First-principles data

Crystal  Space group  expt.  Method  Volume [Å³ per atom]
orthorhombic RaAg2GeS4  Ama2  -  r2SCAN+rVV10  24.9
2H-niobium(IV) telluride  P6_3/mmc  NbTe2 (C2/m): volume 26.20 Å³/atom (diffraction)  r2SCAN+rVV10  27.4
tetragonal TaV4W17PbAs  I4mm  -  DFT-r2SCAN  16.3
orthorhombic RbScF4  Cmcm  -  DFT-r2SCAN  17.7